| compound | symmetry | case | method | remark | result | experiment |
|---|---|---|---|---|---|---|
| ZrNiSi2 | Pmn21 | -1.5% biaxial strain in the (010) plane | GGA-PBE | - | density of states N(E) averaged over approximately EF ± 0.2 eV 0.290 states/eV per atom; strain energy per atom 4.883 meV per atom; average in-plane stress (tensile positive) -3.721 GPa | - |
| BiTeI | - | freestanding sheet, ε_biax = +0.75% in plane | r²SCAN | - | strain energy per atom 0.541 meV per atom; mean in-plane stress (σxx + σyy)/2 (negative in compression) 0.281 N/m | - |
| InGaB₂N₄ | P3m1 | - | GGA-PBE | without LO-TO splitting | highest optical phonon frequency at Γ 1205 cm^-1 | - |
| W₂MoO₉ | P4/mmm | - | r²SCAN | - | cell length a 3.803 Å; c lattice constant 11.41 Å; density ρ 6.114 g cm⁻³; mean nearest-neighbour distance 1.900 Å | - |
| Cd₅Zn₃SSe₇ | R3m | ε_biax = -2.4% in the (0001) plane | PET-OMat-S (machine-learned potential) | - | mean atomic volume 26.2 Å3/atom | - |
| BiRuTi2O6 | R3 | - | GGA-PBEsol | - | density ρ 7.374 g cm⁻³; mean nearest-neighbour distance 2.013 Å; cell length a 5.452 Å; c lattice constant 13.17 Å; average Ti-site bond length (first coordination sphere) 1.989 Å | - |
| In₂SeS | - | freestanding sheet | GGA-PBE | - | cell length a 4.036 Å; unit-cell parameter b 11.16 Å; mean nearest-neighbour distance 2.602 Å; z_max − z_min of the atomic positions 3.581 Å | - |
| B2NP | P-6m2 | - | r2SCANh | - | theoretical band gap 0.00 eV | - |
| cubic perovskite YAlO3 | Pm-3m | at 7.5 GPa | GGA-PBEsol | - | harmonic average of the effective mass of holes over crystal directions 0.721 m0 | - |
| CdHgZn₂Te₄ | P3m1 | - | PET-OMAD-S (machine-learned potential) | without LO-TO splitting | highest optical phonon frequency at Γ 184 cm^-1 | - |
| SnGe2S3 | I4/mmm | - | DFT-LDA | - | lowest q = 0 optical phonon frequency ν_opt (minus sign if imaginary) -109.5 cm^-1 | - |
| TiReS₂Se₂ | Pm | ε_biax = +1% in the (001) plane | PBE+D3(BJ) | - | cell length a 5.888 Å; unit-cell parameter b 3.206 Å; c lattice constant 12.14 Å; density ρ 6.612 g cm⁻³; mean nearest-neighbour distance 2.438 Å; shortest bond length from Ti to its first coordination sphere 2.388 Å | - |
| GeSi₃ | P2/m | +0.5% axial strain in the [100] direction | GLLB-SC | - | harmonic average of the effective mass of holes over crystal directions 0.222 m0 | - |
| SrMgTe2 | P4/mmm | - | AM05 | - | mean atomic volume 32.0 Å3/atom | - |
| TiTaNbC₃ | I4mm | uniaxially strained by +1% along [110], zero transverse strain | GGA-PBE | - | density of states N(E) averaged over approximately EF ± 0.2 eV 0.336 states/eV per atom; strain energy per atom 2.041 meV per atom; uniaxial stress (tension positive) 6.157 GPa | - |
| TaSi | P6₃/mmc | under 4.5 GPa pressure | optB88-vdW | without LO-TO splitting | highest optical phonon frequency at Γ 462 cm^-1 | - |
| Tl₂IBr | P4/mmm | - | GGA-PBEsol | - | average electron effective mass 0.31 m0 | - |
| Mg₃Zn₂O₅ | R-3m | - | GGA-PBE | - | harmonic average of the effective mass of holes over crystal directions 1.153 m0 | - |
| PdNi₂Sn₂ | Pmma | - | GGA-PBE | - | cell length a 5.419 Å; unit-cell parameter b 4.197 Å; c lattice constant 7.184 Å | - |
| NaI | Fm-3m | under 3 GPa pressure | r²SCAN | - | cell length a 6.178 Å; density ρ 4.222 g cm⁻³; mean nearest-neighbour distance 3.089 Å; shortest bond length from Na to its first coordination sphere 3.089 Å; distance from sodium to the furthest atom in its first coordination sphere 3.089 Å; ΔV/V0 -11.96 % | NaI (Fm-3m): density 3.67 g/cm³ (undoped); NaI (rocksalt, Fm-3m) at ambient pressure: a = 6.473 Å (298 K) |
| Sn₄SSe₄Te₃ | Pm | - | rVV10 | - | density ρ 5.495 g cm⁻³; mean nearest-neighbour distance 2.693 Å; cell length a 7.158 Å; unit-cell parameter b 3.913 Å; c lattice constant 13.11 Å; lattice parameter β (conventional cell) 97.25 deg | - |
| In₂Ga₃As₅ | I-4m2 | +1.5% axial strain in the [110] direction | MACE-MPA-0 (machine-learned potential) | - | lowest q = 0 optical phonon frequency ν_opt (minus sign if imaginary) 48.09 cm^-1 | - |
| lonsdaleite (C) | P6₃/mmc | ε_biax = -2% in the (0001) plane | GGA-PBE | without LO-TO splitting | highest optical phonon frequency at Γ 1366 cm^-1 | unstrained C (diamond, Fd-3m): highest zone-centre phonon 1332 cm⁻¹ (single crystal, T2g, Raman) |
| delafossite CuScO2 | R-3m | - | PET-OMat-S (machine-learned potential) | - | mean atomic volume 13.1 Å3/atom | volume 12.75 Å³/atom (diffraction) |